Simulation summary

B2 LiPd was studied in MACE-MPA-0 (machine-learned potential), where its Hill shear modulus equals 31.13 GPa, its Hill Young's modulus E_H equals 79.90 GPa, its elastic stiffness constant C11 equals 84.38 GPa, its elastic stiffness constant C12 equals 50.02 GPa, its elastic stiffness constant C44 equals 46.31 GPa and its Poisson's ratio (Voigt–Reuss–Hill average) equals 0.283. rhombohedral In₃N₅Sc₂ (R3̄m, No. 166) was studied in PET-OMAD-S+D3(BJ) (machine-learned potential), where its Hill shear modulus equals 112.1 GPa, its Hill Young's modulus E_H equals 281.6 GPa, its elastic stiffness constant C11 equals 369.4 GPa, its elastic stiffness constant C12 equals 122.5 GPa, its elastic stiffness constant C13 equals 101.3 GPa and its elastic stiffness constant C33 equals 345.8 GPa. Experimentally, GaP (F-43m) has a shear modulus of 56.5 GPa, a Young's modulus of 140 GPa, a C11 of 142 GPa (cubic, single crystal, 298 K), a C12 of 62 GPa (cubic), a C44 of 70.28 GPa (single crystal, 300 K) and a Poisson's ratio of 0.244 (isotropic average of measured elastic constants). zinc-blende GaP (F-43m) was studied in PET-OMAD-S+D3(BJ) (machine-learned potential), where its Hill shear modulus equals 45.59 GPa, its Hill Young's modulus E_H equals 115.8 GPa, its elastic stiffness constant C11 equals 124.4 GPa, its elastic stiffness constant C12 equals 64.04 GPa, its elastic stiffness constant C44 equals 60.09 GPa and its Poisson's ratio (Voigt–Reuss–Hill average) equals 0.271. Within PET-OMat-S (machine-learned potential), TiNiSi4 (R-3m) is found to have a Hill shear modulus of 63.89 GPa, a Hill Young's modulus E_H of 163.1 GPa, an elastic stiffness constant C11 of 188.5 GPa, an elastic stiffness constant C12 of 94.90 GPa, an elastic stiffness constant C13 of 72.78 GPa and an elastic stiffness constant C33 of 236.2 GPa. As measured, PbS (Fm-3m) has a Poisson's ratio of 0.28 (300 K, ultrasonic pulse-echo). As measured, PbS (NaCl type, Fm-3m) has a transverse speed of sound of 1910 m/s. As measured, PbS (cubic, Fm-3m) has a shear modulus of 33 GPa (293 K, polycrystal average from single-crystal data) and a Young's modulus of 84 GPa (293 K, polycrystal average from single-crystal data). As measured, PbS (galena, Fm-3m) has a longitudinal speed of sound of 3.77 km/s (mean value for mineral). Within DFT (PBE), hexagonal PbS (P6₃/mmc, No. 194) is found to have a Hill shear modulus of 26.16 GPa, a Hill Young's modulus E_H of 67.40 GPa, an energy relative to the rock-salt phase of 60.58 meV per atom, a Poisson's ratio (Voigt–Reuss–Hill average) of 0.288, a longitudinal sound velocity v_l (polycrystalline) of 3.475 km/s and a polycrystalline transverse sound velocity of 1.895 km/s. Within PET-OMAD-S (machine-learned potential), trigonal Hg₃SSe₅Zn₃ (P3m1, No. 156) is found to have a Hill shear modulus of 18.81 GPa, a Hill Young's modulus E_H of 50.70 GPa, an elastic stiffness constant C11 of 75.28 GPa, an elastic stiffness constant C12 of 42.54 GPa, an elastic stiffness constant C13 of 40.19 GPa and an elastic stiffness constant C33 of 109.3 GPa. Within PET-OMat-S (machine-learned potential), tetragonal H₄Li₄V (I4/m, No. 87) (remark: not the ground state; doubtful: it relaxed to a cell whose proportions differ from the given one's by over 8%) is found to have a Hill shear modulus of 15.75 GPa, a Hill Young's modulus E_H of 41.45 GPa, an elastic stiffness constant C11 of 46.29 GPa, an elastic stiffness constant C12 of 31.30 GPa, an elastic stiffness constant C13 of 31.16 GPa and an elastic stiffness constant C33 of 61.44 GPa. SrCd3O4 (Pm-3m) (on the lattice of SrEu3O4) was studied in PET-OMat-S (machine-learned potential), where its Hill shear modulus equals 29.26 GPa, its Hill Young's modulus E_H equals 74.74 GPa, its elastic stiffness constant C11 equals 74.35 GPa, its elastic stiffness constant C12 equals 46.67 GPa, its elastic stiffness constant C44 equals 48.03 GPa and its Poisson's ratio (Voigt–Reuss–Hill average) equals 0.277.